DFT results

## NiCo3Rh [Imm2]
DFT (PBEsol) results
volume per atom: 11 A^3/atom

## tetragonal Cr2B, under biaxial strain of -2% in the (001) plane
r2SCAN meta-GGA results
out-of-plane strain ε⊥ for the (001) orientation: 1.594 %

## Zr3NbSe6Te2 [P3m1]
rev-vdW-DF2 results
near-Fermi-level density of states (DOS, window half-width ≈ 0.4 eV): 0.601 states/eV per atom

## Sn2Fe3 [R-3m], ε_biax = +3% in the (0001) plane, all other strains zero
mBEEF results
net magnetization: 1.4 μ_B/atom
measured: Sn2Fe3 (R-3m): net moment 1.26 μB/atom (roughly, at 5 K, by magnetometry, on a single crystal)